GeSi4 [R-3m]; PBE; theoretical smallest direct gap 1.239 eV
Li2GeWO6 [P4/m]; HSE06; theoretical smallest direct gap 3.566 eV
NaLaSn2O6 [Fm-3m], at 5 GPa; r2SCAN0; theoretical smallest direct gap 5.164 eV
La8N4S3Se3 [Pm], -2.25% biaxial strain in the (001) plane; HSE06@PBE; theoretical smallest direct gap 2.374 eV
Tl3AsS3 [R3m], +2% biaxial strain in the (11-20) plane; HSE06@PBE; theoretical smallest direct gap 1.422 eV
MgPbSSe [P3m1], on the lattice of MgCdSSe; HSE06@PBE; theoretical smallest direct gap 1.708 eV
silica [I4/mmm], -3% uniaxial strain along [100]; PBEsol; theoretical smallest direct gap 5.470 eV [experiment: unstrained SiO2 (P42/mnm): optical gap 8.75 eV (single crystal, 290 K, optical absorption threshold)]
SrZrO2I2 [P4mm]; GW (G₀W₀@PBE); theoretical smallest direct gap 3.533 eV
tetragonal germanium disulfide [I-42d]; HSE06; theoretical smallest direct gap 3.525 eV
CsAgO [I4/mmm]; HSE06@PBE; theoretical smallest direct gap 2.951 eV
trigonal Se [P3221], +0.8% uniaxial strain along [11-20]; optB88-vdW; theoretical smallest direct gap 0.562 eV [experiment: unstrained Se (P3221): smallest direct gap 1.95 eV (at an unstated temperature)]
Cs2CuBiCl6 [Fm-3m], on the lattice of Cs2CuInCl6; r2SCAN; theoretical smallest direct gap 2.143 eV
AlGa3O6 [Cm]; PBEsol; theoretical smallest direct gap 2.418 eV [experiment: Al0.5Ga1.5O3 (alloy, monoclinic beta, C2/m): band gap 5.15 eV (film, XPS energy loss onset)]
cubic cadmium telluride; PBE0; theoretical smallest direct gap 2.073 eV [experiment: band gap 1.44 eV (cubic, direct)]
Ti2Pt2GeSi [P-4m2]; GW (G₀W₀@PBE); theoretical smallest direct gap 1.314 eV
alumina [R-3]; HSE06@PBE; theoretical smallest direct gap 7.489 eV [experiment: Al2O3 (R-3c): band gap 8.8 eV]
Mg3ZnO4 [Pm-3m], +1.2% uniaxial strain along [111]; PBEsol; theoretical smallest direct gap 3.252 eV
InGa4As5 [I-4m2], -3% biaxial strain in the (110) plane; PBEsol; theoretical smallest direct gap 0.224 eV [experiment: Ga0.8In0.2As (alloy, F-43m): band gap 1.13 eV (film, 300 K, direct; epitaxial single crystal on (100) GaAs, n = 1e17-1e18 cm-3, electroreflectance)]
zinc-blende SiGe [F-43m]; GW (G₀W₀@PBE); theoretical smallest direct gap 2.566 eV
potassium tungstate [C2/m], at 3 GPa; r2SCANh; theoretical smallest direct gap 6.400 eV
CdZn4S4Te [R3m]; PBEsol (remark: doubtful: the gap is so narrow that the bands may be crossed or inverted); theoretical smallest direct gap 0.021 eV
orthorhombic κ-gallium oxide; r2SCAN+SOC; theoretical smallest direct gap 3.157 eV [experiment: smallest direct gap 4.9 eV (ε (κ))]
Al4PAs2Sb [Pmm2], +2% biaxial strain in the (001) plane; LDA; theoretical smallest direct gap 0.745 eV
Ge3Si3N8 [Cc], -1.5% biaxial strain in the (100) plane; HSE06@PBE; theoretical smallest direct gap 5.080 eV
α-gallium nitride, +1% biaxial strain in the (0001) plane; PBEsol+D3(BJ); theoretical smallest direct gap 1.867 eV [experiment: unstrained GaN (P63mc): band gap 3.39 eV (300 K)]
Ga5Al3Se8 [P3m1], +2% biaxial strain in the (0001) plane; PBE+D3(BJ); theoretical smallest direct gap 0.795 eV
PbSiP2 [R3m], +1.6% biaxial strain in the (0001) plane; HSE06; theoretical smallest direct gap 1.459 eV
Zn2GeHfO6 [R3], +0.8% biaxial strain in the (0001) plane; PBEsol; theoretical smallest direct gap 2.868 eV
SnSiO4 [Cmmm], -2% biaxial strain in the (001) plane; HSE06@PBE; theoretical smallest direct gap 4.400 eV
lanthanum aluminate [P3m1]; HSEsol; theoretical smallest direct gap 4.123 eV [experiment: LaAlO3 (R-3c): band gap 5.6 eV (single crystal, optical measurement)]
Sn2GeSiO8 [P-4m2]; revPBE+D3(BJ); theoretical smallest direct gap 2.588 eV
W2Mo2S3Te5 [Pm]; r2SCAN; theoretical smallest direct gap 0.930 eV